Simulation summary

Within HSEsol, ordered Hg0.25Cd0.75O (Pmn2_1) is found to have a formation energy of -0.82 eV per atom. Within DFT (r2SCAN), NdRhGe2 (Cmcm) (remark: 4f moments left out) is found to have a net magnetic moment of 0.00 μB per atom. ZnGaAlO4 (Imma) was studied in HSE06 with spin-orbit coupling where it matters, over all directions, where its mean electron effective mass equals 0.33 electron masses. Within DFT (r2SCAN), a (211) slab of pyrite-type PtSb2 is found to have a surface energy of 1.11 J/m². Within DFT (r2SCAN), Rh3InSnSe2 (R-3m) is found to have a formation energy of -0.52 eV per atom. Within r2SCAN+rVV10, PrBi2AuO4 (P4/mmm) is found to have a formation energy of -1.81 eV per atom. The (0001) surface of Ti3V2Ge3 (P63/mcm) was studied in DFT (r2SCAN), where its work function equals 3.74 eV. Within DFT (r2SCAN), BaPdIn (Pbcm) is found to have a shear modulus of 13 GPa and a Young's modulus of 34 GPa. ordered Hg0.2Zn0.8Se (R3m) was studied in hybrid DFT (HSE06), where its calculated least direct gap equals 1.26 eV. Within DFT (r2SCAN), a (01-12) slab of rhombohedral Laves phase Sm2Rh3Ga (remark: on (01−12), next to Rh and Sm) is found to have an energy of CH4's fragments side by side in r2SCAN of -0.49 eV. Within DD-RSH-CAM with spin-orbit coupling, LiGaSe2 (I-42d) is found to have a calculated band gap of 3.84 eV. As measured, LiGaSe2 (I-42d) has a band gap of 3.4 eV (powder, optical band gap). Within DFT (r2SCAN), a neutral Cu vacancy in CuAgZn2 (P4/mmm) is found to have a change of the net moment by a vacancy of 0.00 μB. BiTaO4 (Pnna) was studied in derived from HSE06, and from the study of self-trapping (r2SCAN, with the carrier's self-interaction removed), with any spin-orbit correction, where its calculated band gap, with any spin-orbit shift, less the depth of the self-trapped hole's level equals 2.72 eV. Within r2SCAN+rVV10, Ba2ZnGe2O7 (P-42_1m) is found to have a shear modulus of 36 GPa and a Young's modulus of 95 GPa. Within r2SCAN+DMFT at 600 K, paramagnetic, Cu6InO8 (Fm-3m) (double counting: following, kelvin: 600) is found to have a paramagnet's gap by DMFT of 0.0 eV. Within DFT (r2SCAN), a (010) slab of Sc5SiSe5 (C2/m) is found to have a surface energy of 0.54 J/m². Within derived from HSE06, and from the study of self-trapping (r2SCAN+rVV10, with the carrier's self-interaction removed), with any spin-orbit correction, Rb2SiS3 (C2/m) is found to have a calculated band gap, with any spin-orbit shift, less the depth of the self-trapped hole's level of 2.68 eV. CsCuS4 (P2_12_12_1) was studied in DD-RSH-CAM with spin-orbit coupling, where its calculated band gap equals 3.74 eV. RaZrO3 (Pm-3m) was studied in DFT (r2SCAN), where its shear modulus equals 100 GPa and its Young's modulus equals 248 GPa. Within DFT (r2SCAN), VMo3 (Fm-3m) is found to have a bulk modulus of 258 GPa. Within r2SCAN+U+rVV10, Mn3WO6 (R-3) (remark: the magnetic order is undecided) is found to have a largest atomic moment of 4.13 μB, a magnetisation of 0.00 T and a lead of parallel spins over the best other order of -15 meV per magnetic atom. Measurements on Mn3WO6 (Ni3TeO6-type, R3) find an ordered moment of 4.2 μB (for Mn, 5 K, neutron powder diffraction). Within DFT (r2SCAN), LaMg5Ir2 (Immm) is found to have a volume of 21.2 Å³ per atom. Within hybrid DFT (HSE06), MgInGaS4 (P4122) is found to have a calculated band gap of 2.06 eV. A (213) slab of TiFePt2 (I4/mmm) was studied in DFT (r2SCAN), where its work function equals 4.23 eV.